At the DFT-PBEsol level, the (110) facet of NaCl-type CaSe (12.5 Å film) shows an EA of 2.7 eV. When CaSe (Fm-3m) is measured, the electron affinity is 2.32 eV (temperature dependence of conductivity and thermionic emission).